Benchmark for β-Zn3(BO3)(PO4)

Volume
- calculated, r2SCAN: 11.12 Å³/atom
- expt.: 11.26 Å³/atom (294 K, diffraction)

Density
- calculated, r2SCAN: 4.35 g/cm³
- expt.: 4.33 g/cm³ (β, hexagonal, experimental)
- expt.: 4.301 g/cm³ (β, hexagonal, calculated from X-ray cell)
- expt.: 4.34 g/cm³ (β, hexagonal, calculated from X-ray cell)